TiP-type ZrAs (P63/mmc): theory against experiment

Lattice constant a. Calculations give 3.783 Å with PBEsol, 3.831 Å with r2SCAN and 3.833 Å with PBE. Experiment gives 3.8 Å (hexagonal) and 3.804 Å (α, TiAs type, 298 K).

Lattice constant c. Calculations give 12.95 Å with PBE, 12.83 Å with PBEsol and 12.9 Å with r2SCAN. In the lab it is 12.87 Å (TiAs type, X-ray powder diffraction) and 12.867 Å (α, TiAs type, 298 K).

Resistivity at 300 K. Calculations give 36.97 μΩ cm with r2SCAN and 30.86 μΩ cm with PBEsol. In the lab it is 393 μΩ cm (powder, 300 K, four-lead).

Volume. Calculations give 20.56 Å³/atom with PET-MAD-S 1.6 (machine-learned potential), 20.22 Å³/atom with SCAN+rVV10, 19.93 Å³/atom with WC, 20.78 Å³/atom with revPBE, 19.88 Å³/atom with PET-OMAD-S (machine-learned potential), 19.86 Å³/atom with PBEsol, 20.18 Å³/atom with HSE06, 19.57 Å³/atom with LDA, 20.88 Å³/atom with optPBE-vdW, 20.52 Å³/atom with MACE-MPA-0 (machine-learned potential), 20.35 Å³/atom with rev-vdW-DF2, 20.42 Å³/atom with rSCAN, 20.49 Å³/atom with r2SCAN and 20.31 Å³/atom with r²SCAN+rVV10. Measurements give 20.16 Å³/atom (diffraction).

Band gap. Calculations give 0.00 eV with SCAN, 0.00 eV with rev-vdW-DF2, 0.00 eV with revPBE, 0.00 eV with vdW-DF-cx, 0.00 eV with r²SCAN+rVV10, 0.00 eV with PBE, 0.00 eV with r2SCAN, 0.00 eV with PBEsol, 0.00 eV with rSCAN, 0.00 eV with LDA, 0.00 eV with HSE06, 0.00 eV with HSE12, 0.00 eV with SCAN+rVV10 and 0.00 eV with WC. In the lab it is 0 eV (metallic, no gap).